AlB2-type TiB₂ | DFT-r2SCAN | V/N: 8.5 A^3/atom; vs lab value: volume = 8.59 Å³/atom (diffraction)
rocksalt PbSe | DFT-r2SCAN | V/N: 29.4 A^3/atom; vs lab value: volume = 28.45 Å³/atom (120 K, diffraction)
L12 Pt₃Ag in Pm-3m | EAM (force field) | V/N: 15.1 A^3/atom; vs lab value: volume = 14.83 Å³/atom (diffraction)
Tl₂SiF₆ in Fm-3m | SevenNet-0 (machine-learned potential) | V/N: 18.0 A^3/atom
LaY₃S₄ in Pm-3m | DFT-PBEsol | V/N: 21.5 A^3/atom
GaB₂P₃ in P3m1 | DFT (LDA) | V/N: 13.8 A^3/atom
anatase (TiO₂), under 7.5 GPa | Buckingham (force field) | V/N: 10.9 A^3/atom; vs lab value: TiO2 (I41/amd) at ambient pressure: volume = 11.36 Å³/atom (diffraction)
B2 CaCd in Pm-3m | optB88-vdW | V/N: 27.7 A^3/atom